Simulation summary

Pt2Ta [Cmcm]; r²SCAN; stiffness coefficient c44: 27.6 GPa; stiffness coefficient c55: 100 GPa; stiffness coefficient c66: 97.0 GPa
GaAgCaSr [Amm2]; r²SCAN; stiffness coefficient c44: 13.6 GPa; stiffness coefficient c55: 16.8 GPa; stiffness coefficient c66: 17.6 GPa
O3-NaCoO2 [R-3m]; r²SCAN+U; stiffness coefficient c11: 369 GPa; stiffness coefficient c12: 87.9 GPa; stiffness coefficient c13: 74.6 GPa; stiffness coefficient c33: 249 GPa; stiffness coefficient c44: 86.2 GPa; stiffness coefficient c14: 28.0 GPa
GaPd6Ni [Cmmm]; r²SCAN; stiffness coefficient c44: 66.2 GPa; stiffness coefficient c55: 67.7 GPa; stiffness coefficient c66: 81.7 GPa
Sc6BiS4 [Cmcm]; r²SCAN; stiffness coefficient c44: 36.1 GPa; stiffness coefficient c55: 49.2 GPa; stiffness coefficient c66: 69.9 GPa
C3H9SBr [P21/m]; r²SCAN+rVV10; stiffness coefficient c11: 22.6 GPa; stiffness coefficient c12: 9.4 GPa; stiffness coefficient c13: 6.6 GPa; stiffness coefficient c22: 23.3 GPa; stiffness coefficient c23: 12.2 GPa; stiffness coefficient c33: 18.2 GPa
IrMoP [Pnma]; r²SCAN; stiffness coefficient c11: 380 GPa; stiffness coefficient c12: 175 GPa; stiffness coefficient c13: 233 GPa; stiffness coefficient c22: 433 GPa; stiffness coefficient c23: 150 GPa; stiffness coefficient c33: 488 GPa
HfPtZn [Cmcm]; r²SCAN; stiffness coefficient c44: 39.2 GPa; stiffness coefficient c55: 88.0 GPa; stiffness coefficient c66: 80.9 GPa
YCa2SrS4 [P2/m]; r²SCAN; stiffness coefficient c11: 123 GPa; stiffness coefficient c12: 33.5 GPa; stiffness coefficient c13: 42.4 GPa; stiffness coefficient c22: 123 GPa; stiffness coefficient c23: 44.9 GPa; stiffness coefficient c33: 114 GPa
CaRh2O4 [Pnma]; r²SCAN; stiffness coefficient c44: 99.3 GPa; stiffness coefficient c55: 67.4 GPa; stiffness coefficient c66: 73.4 GPa
C12H16O2 [P-1]; r²SCAN+rVV10; stiffness coefficient c45: 1.4 GPa; stiffness coefficient c46: 0.1 GPa; stiffness coefficient c56: 0.3 GPa
InScSr2Te5 [Cmc21]; r²SCAN+rVV10; stiffness coefficient c11: 75.4 GPa; stiffness coefficient c12: 18.3 GPa; stiffness coefficient c13: 25.6 GPa; stiffness coefficient c22: 54.9 GPa; stiffness coefficient c23: 26.3 GPa; stiffness coefficient c33: 53.1 GPa
wurtzite InP [P63mc]; r²SCAN+rVV10; stiffness coefficient c11: 119 GPa; stiffness coefficient c12: 52.1 GPa; stiffness coefficient c13: 38.6 GPa; stiffness coefficient c33: 138 GPa; stiffness coefficient c44: 27.6 GPa
AuLaSb2 [I4/mmm]; r²SCAN+rVV10; stiffness coefficient c11: 131 GPa; stiffness coefficient c12: 53.1 GPa; stiffness coefficient c13: 53.2 GPa; stiffness coefficient c33: 97.9 GPa; stiffness coefficient c44: 35.4 GPa; stiffness coefficient c66: 47.2 GPa
YSbO4 [I41/a]; r²SCAN; stiffness coefficient c11: 268 GPa; stiffness coefficient c12: 128 GPa; stiffness coefficient c13: 74.8 GPa; stiffness coefficient c33: 218 GPa; stiffness coefficient c44: 35.5 GPa; stiffness coefficient c66: 27.5 GPa
Co2Y2La3 [C2/m]; r²SCAN; stiffness coefficient c44: 22.1 GPa; stiffness coefficient c55: 15.0 GPa; stiffness coefficient c66: 26.2 GPa; stiffness coefficient c15: 3.3 GPa; stiffness coefficient c25: -4.1 GPa; stiffness coefficient c35: -2.7 GPa
CuS2O7 [P-1]; r²SCAN; stiffness coefficient c11: 60.3 GPa; stiffness coefficient c12: 23.7 GPa; stiffness coefficient c13: 36.9 GPa; stiffness coefficient c22: 59.6 GPa; stiffness coefficient c23: 26.5 GPa; stiffness coefficient c33: 81.5 GPa
PdNdSb [P63/mmc]; r²SCAN; stiffness coefficient c11: 167 GPa; stiffness coefficient c12: 101 GPa; stiffness coefficient c13: 54.8 GPa; stiffness coefficient c33: 103 GPa; stiffness coefficient c44: 35.8 GPa
ZnPd2Ba2 [Immm]; r²SCAN; stiffness coefficient c44: 11.0 GPa; stiffness coefficient c55: 9.2 GPa; stiffness coefficient c66: 22.1 GPa
antifluorite SnMg2 [Fm-3m]; r²SCAN; stiffness coefficient c11: 88.5 GPa; stiffness coefficient c12: 24.9 GPa; stiffness coefficient c44: 40.0 GPa; vs experimental value: C11 = 82.4 GPa (sound velocities), C12 = 20.8 GPa (sound velocities), C44 = 36.6 GPa (300 K)
ZnBeS2 [P-4m2]; r²SCAN; stiffness coefficient c11: 161 GPa; stiffness coefficient c12: 32.9 GPa; stiffness coefficient c13: 66.1 GPa; stiffness coefficient c33: 136 GPa; stiffness coefficient c44: 63.1 GPa; stiffness coefficient c66: 32.6 GPa
double perovskite TiCoLa2O6; r²SCAN+U; stiffness coefficient c44: 93.6 GPa; stiffness coefficient c55: 82.9 GPa; stiffness coefficient c66: 66.6 GPa; stiffness coefficient c15: -0.4 GPa; stiffness coefficient c25: 4.1 GPa; stiffness coefficient c35: -3.6 GPa
Zn3Pt2Sr2 [C2/m]; r²SCAN; stiffness coefficient c46: 3.1 GPa
GaIn2Au5 [P1]; r²SCAN; stiffness coefficient c24: 2.3 GPa; stiffness coefficient c25: 6.4 GPa; stiffness coefficient c26: 11.5 GPa; stiffness coefficient c34: 3.4 GPa; stiffness coefficient c35: -6.5 GPa; stiffness coefficient c36: -2.4 GPa